With MACE-MPA-0 (machine-learned potential), we obtain for V3AlC2 (P63/mmc) a C44 of 149.8 GPa, a νH of 0.261, a longitudinal sound speed in the polycrystalline material of 8.883 km s⁻¹, a vt (polycrystal) of 5.051 km s⁻¹ and an elastic Debye temperature θD of 753.2 K. Calculations on zincblende silicon carbide ((110) biaxial strain, ε = +0.75%) with PBE yield a static relative permittivity of 10. Experimentally, unstrained SiC (3C, F-43m) has a static permittivity of 9.7 (298 K). With PBE, we obtain for HfGeO4 (hafnium germanate) (P-4m2) (remark: doubtful) a direction-averaged optical dielectric constant of 5.864 and a static refractive index n(0) averaged over directions of 2.421. With PBE, we obtain for Ir2O3 (iridium sesquioxide) (Pnma) a V/N of 15 Å3/atom. With PBE, we obtain for the magnesium cadmium zinc sulfide MgCd2ZnS4 (Pmmm) (remark: doubtful: the gap is so narrow that the bands may be inverted) an electron effective mass of 0.22 mₑ. With PBE, we obtain for HfZrSi2O8 (I-4m2) (applied [110]–[001] shear of +4.5%) (remark: doubtful: the result may have an error that comes from the set-up or the analysis) an electron effective mass of 2.08 mₑ. Calculations on monoclinic nickel diphosphide (C2/c) with PW91 yield a V/N of 15 Å3/atom. In the lab, NiP2 (C2/c) shows a volume of 14.50 Å³/atom (diffraction). With PBE, we obtain for the yttrium aluminum gallium nitride YAl3Ga2N6 (P3m1) a V/N of 10 Å3/atom. Calculations on Sn5SbAs6 (Cm) ((100) biaxial strain, ε = -1%) with PBE+D3(BJ) (remark: doubtful: it includes the strain energy of another functional's geometry) yield a total energy per atom referenced to zero strain of -1.925 meV/atom. With PBE, we obtain for intermetallic NiPdAl2 (P21/m) a N(E) within ~0.2 eV of EF of 0.329 states/eV per atom. Calculations on the lanthanum yttrium aluminum oxide LaYAl2O6 (R32) with PBE yield a calculated VBM–CBM gap of 4.6 eV. With WC, we obtain for intermetallic TaCo (Pm-3m) a N(E) within ~0.4 eV of EF of 1.071 states/eV per atom and a maximum site-projected spin moment of 1.062 μ_B. Calculations on intermetallic Th2Sn (I4/mcm) with PET-MAD-S 1.6 (machine-learned potential) (remark: without LO-TO splitting) yield a highest-frequency Γ mode without LO–TO splitting of 156 cm-1. With WC, we obtain for the vanadium nitride V4N (Pm-3m) a N(E) within ~0.2 eV of EF of 1.240 states/eV per atom. Calculations on rocksalt lithium hydride (+2% (001) biaxial strain, out-of-plane dimension fixed) with PET-OMAD-S (machine-learned potential) yield a total energy per atom referenced to zero strain of 2.183 meV/atom and an average in-plane normal stress (+ tensile, − compressive) of 2.133 GPa. With LDA, we obtain for the zirconium tungsten silicide ZrWSi4 (F222) (constrained to the TiWSi4 lattice) a calculated VBM–CBM gap of 0.0 eV. Calculations on intermetallic Mg9Sm11Fe4 (Cmmm) with PBE (remark: 4f levels left out) yield a calculated lowest unoccupied minus highest occupied band energy on the Brillouin-zone sampling grid (can exceed the band gap, 0 if smaller than 0.1 eV) of 0.00 eV. Calculations on the tantalum vanadium selenide Ta3VSe10 (Amm2) (at 1 GPa) with r2SCAN yield a unit-cell edge length a of 8.584 Å, a lattice parameter b of 8.625 Å, a lattice constant c of 11.75 Å, a calculated density of 5.280 g/cc, a mean NN distance of 2.357 Å and a shortest bond length from Se to its first coordination sphere of 2.267 Å. With GW (G₀W₀@PBE), we obtain for ScNbO4 (scandium niobate) (P-4m2) (at 12 GPa) a calculated VBM–CBM gap of 2.9 eV. Experimentally, ScNbO4 (monoclinic wolframite-type, P2/c) at ambient pressure has a band gap of 4.8 eV (powder, UV-vis diffuse reflectance). Calculations on Ga8Se7S (P3m1) with PBE+D3(BJ) yield a hole conductivity effective mass (directional harmonic mean) of 0.225 mₑ. Calculations on ZnSiPSb (Pmm2) with PBE yield a calculated VBM–CBM gap of 0.0 eV. With revPBE, we obtain for Cu2O (Pn-3m) a lowest Γ-point phonon frequency excluding acoustic modes (imaginary reported as negative) of 76.97 cm-1. Calculations on Y2S2Se (P-3m1) with PBE+D3(BJ) (remark: without LO-TO splitting) yield a highest-frequency Γ mode without LO–TO splitting of 303 cm-1. Calculations on wurtzite zinc(II) selenide (P63mc) with PBE+D3(BJ) yield a calculated Eg^dir of 1.290 eV. As measured, ZnSe (P63mc) has a band gap of 2.8 eV (wurtzite, 0 K, direct).